First-principles data

| compound | symmetry | case | experiment | theory | calculated smallest direct gap [eV] |
|---|---|---|---|---|---|
| Y2MgGeO6 | R-3 | - | - | GW (G₀W₀@r2SCAN) | 7.316 |
| AlAgSe2 | P3m1 | (0001) in-plane biaxial strain of -1.5% | unstrained AlAgSe2 (chalcopyrite, I-42d): band gap = 2.55 eV | B3PW91 | 2.140 |
| AlBAs2 | P-4m2 | under uniaxial strain of +1.6% in the [001] direction, other dimensions fixed | - | HSE06 | 1.515 |
| AlBN2 | Pmn21 | at 4 GPa | - | DD-RSH-CAM | 6.892 |
| AlGa3As3Sb | R3m | - | - | HSE06 | 0.644 |
| Ge3Si | P-4m2 | at 6 GPa | - | HSE06 | 1.183 |
| ScBiSbInO6 | R3 | 2 GPa | - | r²SCAN | 3.495 |
| CaMgS2 | R-3m | - | - | vdW-DF-cx | 3.761 |
| CuCsS | P63/mmc | - | - | r²SCAN | 0.923 |
| GaNaS2 | P-3m1 | - | - | HSE06 | 2.987 |
| LuInB2O6 | R-3 | - | - | HSEsol | 5.982 |
| AlSiS | R-3m | - | - | LDA | 1.236 |
| rhombohedral perovskite AlLaO3 | - | under +1.5% shear between [1-100] and [11-20] | unstrained AlLaO3 (perovskite, R-3c): band gap = 5.6 eV | QSGW | 6.183 |
| In4AlAsBi4 | R3m | in the unit cell of In4AlAsSb4 | - | r2SCANh+SOC | 0.277 |
| GaPO4 | I-4 | +0.5% uniaxial strain along [110] | unstrained GaPO4 (P3121): band gap = 7.1 eV | DSH | 10.02 |
| Ca3S2Se | P-3m1 | (10-10) in-plane biaxial strain of -3.6% | - | HSE06 | 3.683 |
| BeCN2 | I-4m2 | +1.5% biaxial strain in the (001) plane | - | DD-r2SCANH | 6.763 |
| BiLuO3 | R-3 | 6 GPa | - | HSE06 | 3.618 |
| Pt2ZrS3Se3 | P3m1 | - | - | EV93 | 1.113 |
| ordered Mg0.4Zn0.6S | R3m | under +2.25% shear between [1-100] and [11-20] | - | BEEF-vdW | 2.316 |
| Ca2SrNP | P4/mmm | - | - | HSE06 | 1.175 |
| CaTe2 | I4/mcm | - | - | HSE06 | 1.908 |
| OCl2 | I41/amd | - | - | rVV10 | 0.809 |
| Ga2AlAs3 | P3m1 | +3.6% biaxial strain in the (0001) plane, other dimensions held | - | DD-PBE0 | 0.638 |